DFT results

[HSE06] Sn4SiGe3 [R3m], +1.5% uniaxial strain along [0001]: density of states within about 0.2 eV of the Fermi energy = 0.063 states/eV per atom
[PBEsol] Pt2Pd3Cu [P4/mmm], -0.8% uniaxial strain along [100]: calculated VBM–CBM gap = 0.00 eV
[MACE-MPA-0 (machine-learned potential)] Zn4SeTe2S [Cm, monoclinic], +0.8% uniaxial strain along [001]: volume = 25.8 Å3/atom
[LDA] U2Fe3Si [P63/mmc, hexagonal]: density of states within about 0.4 eV of the Fermi energy = 1.561 states/eV per atom
[HSE06] Pd3Ni13 [P-6m2, hexagonal]: calculated VBM–CBM gap = 0.00 eV
[PBEsol] lithium indium oxide [R-3m, rhombohedral]: volume = 13.5 Å3/atom
[PBEsol] VSnO4 [I41md], spins up-up-down-down: average nearest-neighbor distance = 1.939 Å
[EAM (force field)] fcc elemental silver, +1.5% biaxial strain in the (111) plane: volume = 17.4 Å3/atom [measured: unstrained Ag (Fm-3m): volume 17.06 Å³/atom (diffraction)]
[r²SCAN] Pt5CuSi [P4/mmm, tetragonal]: ρ_calc = 16.91 g/cc, average nearest-neighbor distance = 2.527 Å, a = 3.877 Å, length of lattice vector c = 6.971 Å, average distance from the Cu site to its 12 nearest neighbors = 2.772 Å
[HSE06] Sc5Ag4Al [P4/mmm, tetragonal], -0.75% biaxial strain in the (100) plane: volume = 20.0 Å3/atom
[GW (G0W0@PBEsol)] Pd2Si [Fm-3m]: calculated VBM–CBM gap = 0.00 eV [measured: Pd2Si (P-62m): band gap 0 eV (a metal, no gap)]
[HSE06+D3] C6H10N4O [P-1, triclinic]: volume = 10.0 Å3/atom [measured: volume 10.34 Å³/atom (123 K, diffraction)]
[HSE06+D3] CClN [Pmmn, orthorhombic]: volume = 21.5 Å3/atom [measured: volume 21.63 Å³/atom (diffraction)]
[PET-OMAD-S (machine-learned potential)] ordered Ag2In0.5Ga0.5 [Cmcm, orthorhombic], -1.5% biaxial strain in the (100) plane: elastic strain energy = 3.707 meV per atom, ⟨σ∥⟩ (tension positive) = -2.295 GPa
[PET-OMat-S (machine-learned potential)] Al7P6Sb [Cm, monoclinic], +1.5% uniaxial strain along [010], other dimensions held: elastic strain energy = 1.950 meV per atom, uniaxial stress (tension positive) = 1.894 GPa
[MACE-MPA-0 (machine-learned potential)] BaCuZn2 [R3m, rhombohedral]: shear modulus (VRH average) = 18.35 GPa, E_Hill = 47.60 GPa, relative energy E_rel (reference: Cmcm structure) = 1.09 meV per atom, Poisson's ratio (Voigt–Reuss–Hill average) = 0.297, longitudinal wave velocity of the polycrystalline aggregate = 3.352 km s⁻¹, polycrystalline shear wave velocity = 1.801 km s⁻¹